DFT results

crystal & space group & method & atomic volume [A^3/atom] & experiment \\
\hline
Zn3As2 (zinc arsenide) & P4_2/nmc & PET-MAD (a learned potential that was trained on r²SCAN), at its own relaxed structure and not DFT's & 20.3 & volume = 20.33 Å³/atom (diffraction) \\
rock-salt lithium chloride & Fm-3m & r²SCAN+D3 & 16.2 & volume = 17.00 Å³/atom (diffraction) \\
L12 Mn3Ir & Pm-3m & SCAN & 13.5 & - \\
EuGe2-type strontium digermanide & - & SCAN & 25.0 & volume = 25.11 Å³/atom (diffraction) \\